GGA-PBEsol run on KH (space group Fm-3m) finished: Voigt–Reuss–Hill shear modulus = 11.39 GPa, Hill-averaged Young's modulus = 27.38 GPa, elastic tensor component C11 = 33.67 GPa, elastic tensor component C12 = 6.16 GPa, elastic tensor component C44 = 10.04 GPa
GGA-PBEsol run on CdGeO3 ilmenite (space group R-3) finished: lattice constant a = 5.132 angstrom, c = 15.00 angstrom, theoretical density = 6.784 g/cm³, ⟨dNN⟩ = 1.957 angstrom, mean interatomic distance between cadmium and its 6 nearest neighbouring atoms = 2.334 angstrom; vs experiment: a = 5.099, c = 14.932 Å (structure refinement); CdGeO3 (diopside type, C2/c): density = 5.7 g/cm³ (direct density measurement)
GGA-PBEsol run on rhombohedral CCaN2 (space group R-3m, no. 166), pressurized to 10 GPa finished: lowest q = 0 optical phonon frequency ν_opt (minus sign if imaginary) = 289.1 cm-1
BLYP run on tetragonal GeHf2 (space group I4/mcm, no. 140), biaxial ε∥ = -1.2%, (001) plane finished: energy relative to the unstrained structure = 4.829 meV atom⁻¹, mean in-plane stress (negative in compression) = -3.182 GPa
HSE06@PBE run on trigonal InN2Y (space group P3m1, no. 156) finished: computed direct band gap = 1.653 eV
r²SCAN run on tetragonal BC2Sc2 (space group I4/mmm, no. 139) finished: cell volume per atom = 12 Å3/atom
PET-MAD-S 1.6 (machine-learned potential) run on hexagonal B2Mo (space group P6/mmm, no. 191), cell parameters taken from VB2 finished: bulk modulus B0 = 457 GPa; vs experiment: B2Mo (P6/mmm): bulk modulus = 317 GPa (powder, synchrotron XRD in a diamond anvil cell to 32.1 GPa)
r2SCAN+D3(BJ) run on SrSnP (space group P4/nmm) (remark: doubtful: it includes the strain energy of another functional's geometry) finished: formation energy per atom = -0.9 eV/atom
r2SCAN+SOC run on WC-type TeZr, -1.2% uniaxial strain parallel to [0001] finished: energy relative to the unstrained structure = 1.461 meV atom⁻¹, σ (uniaxial, tension positive) = -1.629 GPa
mBJ run on ZnGeN2 (space group R-3m), -2.4% biaxial strain in the (0001) plane finished: computed energy gap = 2.6 eV; vs experiment: ZnGeN2 (Pna21): band gap = 3.4 eV (vapor-liquid-solid grown, photoluminescence)
GGA-PBEsol run on Ga4SbN3 (space group P-43m) finished: computed energy gap = 0.0 eV
PBE+SOC run on L12 PdCu3 (space group Pm-3m) finished: density of states within about 0.2 eV of the Fermi energy = 0.369 states/eV per atom
LDA run on anti-CdCl2-type Cs2O (space group R-3m) finished: hole effective mass mh* harmonically averaged over directions = 1.468 m0
r²SCAN run on δ-HfN, pressurized to 10 GPa finished: cell volume per atom = 11 Å3/atom; vs experiment: HfN (Fm-3m) at ambient pressure: volume = 11.53 Å³/atom (diffraction)
GGA-PBE run on B3 OZn finished: formation energy per atom = -1.4 eV/atom; vs experiment: OZn (wurtzite, P63mc): formation enthalpy = -350 kJ/mol (300 K)
r²SCAN run on trigonal AgCuIn2 (space group P3m1, no. 156) finished: product of resistivity and electron mean free path along the c direction = 10.05 10⁻¹⁶ Ω m²
PBE+D3 run on tetragonal ordered AlP0.5Sb0.5 (space group P-4m2, no. 115), +0.75% uniaxial strain parallel to [001] finished: hole effective mass mh* harmonically averaged over directions = 0.240 m0
LDA run on cubic GaPbY (space group F-43m, no. 216) finished: density of states within about 0.2 eV of the Fermi energy = 0.700 states/eV per atom, mean Fermi speed = 5.325 10⁵ m/s, elastic tensor component C11 = 67.09 GPa, elastic tensor component C12 = 47.69 GPa, elastic tensor component C44 = -14.25 GPa
GGA-PBEsol run on rhombohedral KO2Sc (space group R-3m, no. 166) (remark: without LO-TO splitting) finished: ω_max(Γ) = 520 cm-1
HSE03 run on trigonal AlN3ScY (space group P3m1, no. 156) finished: computed direct band gap = 2.398 eV
GGA-PBEsol run on L12 Ir3V finished: cell volume per atom = 14 Å3/atom; vs experiment: volume = 13.83 Å³/atom (diffraction)
GGA-PBEsol run on rhombohedral AlC2Zr (space group R-3m, no. 166) finished: θD^el = 598.5 K
r²SCAN run on Ru2Al3 (space group I4/mmm) finished: intrinsic resistivity at 300 K = 8 μΩ cm
GGA-PBEsol run on L12 Ni3Si, +1.6% uniaxial strain parallel to [111] (remark: doubtful) finished: density of states within about 0.2 eV of the Fermi energy = 0.462 states/eV per atom
GGA-PBEsol run on GeMgO3 ilmenite finished: cell volume per atom = 10 Å3/atom; vs experiment: volume = 9.67 Å³/atom (diffraction)
PET-MAD-S 1.6 (machine-learned potential) run on c-BP, biaxial ε∥ = -1.5%, (111) plane finished: cell volume per atom = 11 Å3/atom; vs experiment: unstrained BP (F-43m): volume = 11.68 Å³/atom (diffraction)
rSCAN run on tetragonal B2PSb (space group P-4m2, no. 115), pressurized to 2 GPa finished: computed energy gap = 0.7 eV
GGA-PBEsol run on trigonal ordered Ga0.5Al0.5P (space group P3m1, no. 156), +2% biaxial strain parallel to (0001), zero out-of-plane strain finished: ⟨dNN⟩ = 2.389 angstrom, distance from aluminum to the closest atom in its first coordination shell = 2.393 angstrom, d_max from Al to its first coordination shell = 2.393 angstrom
GGA-PBEsol run on CuAu-ordered In0.5Ga0.5P (space group P-4m2, no. 115) finished: bulk modulus B0 = 76 GPa
PET-MAD-S 1.6 (machine-learned potential) run on hexagonal Na3P (space group P63/mmc, no. 194), biaxial ε∥ = +2%, (0001) plane finished: energy relative to the unstrained structure = 4.052 meV atom⁻¹, mean in-plane stress (negative in compression) = 1.343 GPa
GGA-PBEsol run on cubic Rh2Y (space group Fd-3m, no. 227) finished: intrinsic resistivity at 300 K = 25 μΩ cm
GGA-PBEsol run on cubic VZr3 (space group Fm-3m, no. 225) finished: density of states within about 0.4 eV of the Fermi energy = 1.554 states/eV per atom, spin polarization near EF = -4.96 %, maximum local spin moment = 1.693 Bohr magnetons